Simulation summary

Bi2GaRh3 (P-62m, hexagonal), (20-21) face; DFT-r2SCAN; surface formation energy 0.82 J m⁻²
VTl2O4 (P-3m1, trigonal); r2SCAN+U; bulk modulus 55 GPa
AlGa4Ir3 (P-4n2, tetragonal); Meep, on r2SCAN; wire-grid PER at 365 nm 47.2 dB; transmission of the wire grid at 365 nm 61 %
IrLa3O7 (Cmcm, orthorhombic); DFT-r2SCAN; calculated band-gap energy 0.26 eV
Ti4TaN5 (R3m); DFT-r2SCAN; net magnetic moment μ 0.00 μ_B/atom
Zr3TaO3NS4 (P21); DFT-HSE06; calculated smallest direct gap 3.37 eV; calculated fundamental gap including spin–orbit effects 3.05 eV
CsHf3Bi4As (P6/mmm); DFT-r2SCAN; shear modulus 16 GPa; Young's modulus 40 GPa
HfTa2N (Immm); rev-vdW-DF2; net magnetic moment μ 0.00 μ_B/atom
ScY3Si4O14 (P2, monoclinic); DFT-r2SCAN; bulk modulus 152 GPa
Cd2MgSb6 (I4122, tetragonal), temperature: 600, bands: hse06, carriers: holes, doping: 19; AMSET without the carriers' screening of phonons (r2SCAN's bands fitted to HSE06's, with spin-orbit coupling); p-type Seebeck coefficient S (10¹⁹ cm⁻³, 600 K, AMSET) 438 uV/K; (S²σ)_max for hole doping (AMSET, T = 600 K) 35.8 μW/(cm K²); (S²σ)_max for hole doping along the highest-PF axis (AMSET, T = 600 K) 39.9 μW/(cm K²); p-type power factor anisotropy at 600 K (AMSET, best-axis peak over worst-axis value at the same doping) 1.5; ZT_max (p-type, T = 600 K, κph assumed) 1.08
AlGaCu2Te4 (I-4, tetragonal); Boltzmann equation in r2SCAN+rVV10; r2SCAN BTE coherent share of κ_lat at 300 K 0.58 %; κph anisotropy ratio (max/min, 300 K, r2SCAN-BTE) 1.02; lowest directional κL at 300 K (r2SCAN, phonon BTE) 12.00 W/m-K; mean phonon Γ/ω at 300 K (r2SCAN BTE) 0.99 %; direction-averaged lattice thermal conductivity κL at 300 K from dispersion-corrected r2SCAN 12.1 W/m-K
Al2ZnGeN4 (I-4, tetragonal), (110) face; DFT-r2SCAN (remark: may be polar); surface formation energy 2.49 J m⁻²
BaYCu11O8 (P2221); r2SCAN+U; net magnetic moment μ 0.00 μ_B/atom
SnGaZnAs3 (C2221, orthorhombic); r2SCAN+rVV10; ΔEf -0.31 eV per atom
MgHfS3 (R-3), wavelength: 248; HSE06 with independent particles, at long wavelengths; HSE06 independent-particle refractive index in the long-wavelength limit 2.53; zero-frequency IPA birefringence from the HSE06 band structure 0.054
LiNaKAs (P63mc, hexagonal); DFT-HSE06; calculated band-gap energy 0.63 eV
tetragonal tungsten bronze Ta5Ba3O15; DFT-r2SCAN; calculated band-gap energy 0.00 eV
MoWSe2S2 (Pmc21, orthorhombic); r2SCAN+rVV10; calculated band-gap energy 0.93 eV [measured: MoWSe2S2 (alloy, P63/mmc): optical gap 1.74 eV (nanostructure, UV-Vis absorbance)]
BeSiP2 (Pna21), (110) surface; DFT-r2SCAN (remark: may be polar); surface formation energy 1.26 J m⁻²
W2BiTlO8 (C2/c, monoclinic); r2SCAN+rVV10; mean refractive index change per unit pressure 8.77 10⁻³ per GPa; largest stress-optical coefficient 10.97 per TPa; maximum acousto-optical figure of merit n⁶p²/(ρv³) for longitudinal sound waves 15.71 10⁻¹⁵ s³/kg; largest Brillouin scattering figure of merit n⁷p²/ρv 536 10⁻⁹ m² s/kg
GaIn2LiAs2Se2 (P-4m2, tetragonal); r2SCAN+rVV10; ΔEf -0.70 eV per atom
BiYCa8S4F14 (P4mm, tetragonal); DFT-HSE06; calculated smallest direct gap 1.08 eV
Ti2KSbO6 (P-3, trigonal); r2SCAN with the gap of HSE06, with independent particles; film k at 193 nm 1.31; film n at 193 nm 2.11
orthorhombic MoBi2O6, temperature: 900, bands: hse06, carriers: electrons, doping: 19; AMSET without the carriers' screening of phonons (r2SCAN's bands fitted to HSE06's, with spin-orbit coupling); μe (AMSET, 900 K) 1 cm²/(V s); AMSET electron mobility along the second-best axis at 900 K 0.0 cm²/(V s); Fröhlich scattering fraction for electrons in the impurity-free crystal at 900 K 91 %; electron POP scattering rate at 900 K (undoped crystal) 1260.9 per ps; electron mobility at n = 10¹⁹ cm⁻³ and 900 K (AMSET) 1 cm²/(V s); electrical conductivity at an electron concentration of 10¹⁹ cm⁻³ and 900 K (AMSET) 1 S/cm
c-BAs; PBEsol, with HSE06's band energies; acoustic-phonon contribution to the hole resistivity, to the nearest 5% 50 %; momentum relaxation time τm for holes 480 fs; hole mobility μh along the most favorable axis, calculated with full matrix elements 2400 cm²/(V s); magnitude of the Seebeck coefficient at a hole concentration of 10¹⁸ cm⁻³ in that model 360 uV/K; valence-band DOS mass m*_DOS based on HSE06 band energies 0.56 m₀; weighted hole mobility μ(m*_DOS/me)^(3/2) 990 cm²/(V s)
Mg3As2 (Fdd2), carriers: both; HSE06 with spin-orbit coupling where it matters, at 300 K; HSE06 electron DOS mass 0.45 m₀; HSE06 density-of-states hole mass mdh 0.55 m₀
Sb2Te3 (C2/m, monoclinic); HSE06 with spin-orbit coupling; E_inv (HSE06, negative for inverted bands) 0.67 eV; bandgap calculated using HSE06 with SOC 0.22 eV; HSE06 topologically non-trivial gap 0.00 eV
RuO2H (P21/c, monoclinic); DFT-r2SCAN; net magnetic moment μ 0.00 μ_B/atom
Be2Ni2Si (P3m1, trigonal), (0001) face, spin-unpolarized; DFT-r2SCAN; surface formation energy 2.09 J m⁻²
HgS (Pnma), (010) surface; r2SCAN+D4; surface formation energy 0.20 J m⁻²
M-Nb2O5 (I4/mmm); DFT-r2SCAN; net magnetic moment μ 0.00 μ_B/atom
Ac2O3 (C2/m), (201) surface; DFT-PBEsol; ionization potential (IP) 4.41 eV